Formula  Space group  System  Functional  Remark  Result  experiment
Y₄BaSi₅O₁₇  No. 11  -  HSE06  -  optical dielectric constant 2.94; refr. index 1.72; refractive index anisotropy (Δn) 0.027; normal-incidence reflectance below the band gap 0.069; electronic contribution to the polarizability 33.9 Å³ per formula unit  -
thortveitite (Sc2Si2O7)  C2/m  electrons  HSE06 + SOC  -  Seebeck coefficient at 600 K and a carrier concentration of 1e+18 cm⁻³ -666 μV/K; Seebeck coefficient at 600 K and a carrier concentration of 1e+19 cm⁻³ -468 μV/K; Seebeck coefficient at 600 K and a carrier concentration of 1e+20 cm⁻³ -274 μV/K; Seebeck coefficient at 600 K and a carrier concentration of 1e+21 cm⁻³ -107 μV/K  -
hexagonal ZnIn2S4  P-3m1  at 300 K  r2SCAN+rVV10  -  median phonon group velocity (heat-carrying modes, κ_max direction) 1.8 km s⁻¹; median lifetime of heat-carrying phonons along the direction of highest thermal conductivity 13 ps  -
FeSrLiF₆  No. 14  -  r2SCAN+U  -  mean onsite force constant of the lithium atoms 54 N/m; mean onsite force constant of the strontium atoms 121 N/m; mean onsite force constant of the iron atoms 358 N/m; mean onsite force constant of the fluorine atoms 109 N/m  -
MgSnN2  Pna21  holes  HSE06 + SOC  -  Seebeck coefficient at 600 K and a carrier concentration of 1e+18 cm⁻³ 675 μV/K; Seebeck coefficient at 600 K and a carrier concentration of 1e+19 cm⁻³ 478 μV/K; Seebeck coefficient at 600 K and a carrier concentration of 1e+20 cm⁻³ 290 μV/K; Seebeck coefficient at 600 K and a carrier concentration of 1e+21 cm⁻³ 145 μV/K  -
PtNiO₄  No. 65  -  r2SCAN+U  -  mean onsite force constant of the nickel atoms 248 N/m; mean onsite force constant of the platinum atoms 723 N/m; mean onsite force constant of the oxygen atoms 250 N/m  -
BiScO4  P2/c  electrons  HSE06 + SOC  -  Seebeck coefficient at 600 K and a carrier concentration of 1e+18 cm⁻³ -490 μV/K; Seebeck coefficient at 600 K and a carrier concentration of 1e+19 cm⁻³ -296 μV/K; Seebeck coefficient at 600 K and a carrier concentration of 1e+20 cm⁻³ -136 μV/K; Seebeck coefficient at 600 K and a carrier concentration of 1e+21 cm⁻³ -64 μV/K  -
Ag₂BaS₂  No. 164  mobile electrons  HSE06 + SOC  -  Seebeck coefficient at 300 K and a carrier concentration of 1e+18 cm⁻³ -300 μV/K; Seebeck coefficient at 300 K and a carrier concentration of 1e+19 cm⁻³ -126 μV/K; Seebeck coefficient at 300 K and a carrier concentration of 1e+20 cm⁻³ -34 μV/K  -
BaAg2  P6/mmm  -  r2SCAN  -  phonon energy at 50% accumulation of the 77 K electrical resistivity 7.4 meV  -
Zr2Ni2AlBi  I-42d  at 600 K  r2SCAN  -  κ_L,a 4.5 W/m-K; LTC along the b-axis 4.5 W/m-K; phonon thermal conductivity parallel to c 3.8 W/m-K  -
Na₂Ba₆Nb₂O₁₇P₂  No. 164  -  r2SCAN  -  vibrational frequency with the highest IR intensity 196 cm⁻¹; absolute infrared intensity of the most intense band 3918 km/mol; total IR intensity 22800 km/mol; highest LO frequency of the IR-active modes 1139 cm⁻¹  -
SnSe  No. 87  temp. 300 K  r2SCAN+rVV10  -  median phonon group velocity (heat-carrying modes, κ_max direction) 1.8 km s⁻¹; median lifetime of heat-carrying phonons along the direction of highest thermal conductivity 8.7 ps  -
Cr₂MnSe₆  No. 12  -  r2SCAN+rVV10  -  manganese phonon band centre 209 cm⁻¹; chromium phonon band centre 191 cm⁻¹; selenium phonon band centre 145 cm⁻¹  -
Bi₂S₃O₁₂  No. 15  -  r2SCAN  without LO-TO splitting  highest-frequency Γ mode without LO–TO splitting 1201 cm⁻¹  -
BiPbO₂Cl  No. 63  -  r2SCAN  -  volume 20 A^3/atom  volume = 19.49 Å³/atom (diffraction)
AuCoS₂  No. 166  -  r2SCAN  -  square root of the c-axis mean-square displacement (MSD) of Co at 298 K 0.062 Å; r.m.s. amplitude of thermal vibration of Co transverse to the c-axis at T = 298 K 0.063 Å; square root of the c-axis mean-square displacement (MSD) of Au at 298 K 0.066 Å; r.m.s. amplitude of thermal vibration of Au transverse to the c-axis at T = 298 K 0.129 Å; square root of the c-axis mean-square displacement (MSD) of S at 298 K 0.065 Å; r.m.s. amplitude of thermal vibration of S transverse to the c-axis at T = 298 K 0.072 Å  -
Zn2PtO4  P4322  at 600 K  r2SCAN  -  phonon thermal conductivity (κ_ph) 8.9 W/m-K; phonon thermal conductivity of the isotopically pure crystal 9.0 W/m-K; lattice thermal conductivity at a grain size of 100 nm 4.4 W/m-K; lattice thermal diffusivity 2.6 mm²/s; volumetric specific heat at constant volume 3.46 MJ/(m³ K); mode-heat-capacity-weighted average anharmonic linewidth as a percentage of frequency 3.2  -
L12 AlCu₃  -  -  r2SCAN  -  critical temperature for superconductivity with Coulomb parameter μ* = 0.10 0.00 K; critical temperature for superconductivity with Coulomb parameter μ* = 0.16 0.00 K  -
ZnAgAsS₃  No. 9  temp. 300 K  r2SCAN  -  cubic-to-harmonic force ratio in percent at classical thermal displacements 20; % of heat-carrying phonon scattering from 4ph processes 29; off-diagonal contribution to lattice thermal conductivity in percent 23  -
In₅S₅Br  No. 31  holes  HSE06 + SOC  -  highest power factor normalised by the relaxation time at 300 K 5.7 ×10¹⁰ W/(m K² s); highest power factor normalised by the relaxation time at 600 K 12 ×10¹⁰ W/(m K² s); highest power factor normalised by the relaxation time at 900 K 17 ×10¹⁰ W/(m K² s)  -
FeGeOS  No. 29  -  r2SCAN  -  c_V(298 K) 0.498 kJ/(kg K)  -
Rb₂Se₂  No. 189  -  r2SCAN+rVV10 and r2SCAN  signs depend on the cell's orientation  piezoelectric stress constant (e11) -0.03 C/m²  -
Ni₃Sc₂Si  No. 194  -  r2SCAN  -  plasma frequency ω_p 3.1 eV; root mean square electron velocity on the Fermi surface 0.35 ×10⁶ m/s; N(E_F) for both spins 0.43 per eV per atom; EPC constant λ 0.21; transport electron-phonon coupling constant 0.22; phonon energy at which the cumulative transport electron-phonon coupling reaches half its total 22 meV  -
V₄CaO₁₀  No. 25  -  r2SCAN+U and HSE06  signs depend on the cell's orientation  piezoelectric stress constant (e15) 0.05 C/m²; piezoelectric stress constant (e24) -0.16 C/m²; piezoelectric stress constant (e31) 0.10 C/m²; piezoelectric stress constant (e32) -0.05 C/m²; piezoelectric stress constant (e33) 0.12 C/m²  -